Calculated properties

Sb2SeTe2 (P-1), sheet, 2 layers by MGGAC => calculated Eg^dir 0.895 eV; vs lab value: bulk Sb2SeTe2 (R-3m): band gap = 0.34 eV (296 K, optical transmission)
ordered Cd0.8Hg0.2Te (Cm), (010)-oriented surface, 6.9 Å film by WC => calculated electronic band gap 1.49 eV; vs lab value: bulk Cd0.8Hg0.2Te (alloy, F-43m): band gap = 1.05 eV (300 K, optical transmission)
NiCO5 (P1), neutral O interstitial, 35-atom cell, from the pure elements by rVV10 (remark: doubtful: a missing or small moment may come from starting with too little spin, or none) => energy of formation 1.18 eV
PtNiF2 (R-3m), neutral Pt-on-Ni antisite, 36-atom cell by GGA-PBEsol => density of states N(E) averaged over approximately EF ± 0.4 eV 0.682 states/eV per atom, DOS spin polarization near EF -8.75 %, total magnetic moment per cell 14.16 μ_B, maximum local spin moment 1.620 μ_B
CuNi2Hf (I4/mmm), point defect Zr_Hf, 1 in 8 by HSE (remark: doubtful: it includes the strain energy of another functional's geometry) => substitutional energy 0.11 eV
LaPtAs (P63/mmc), Al substituting for As, 1 in 12 by HSE => density of states N(E) averaged over approximately EF ± 0.4 eV 0.233 states/eV per atom
WTiMo2Te8 (P-6m2), neutral W vacancy, 48-atom cell by rev-vdW-DF2 => density of states N(E) averaged over approximately EF ± 0.4 eV 0.400 states/eV per atom
Sc3TeSe (P21/m), (010) surface, 3.9 Å film by HSE => calculated electronic band gap 0.00 eV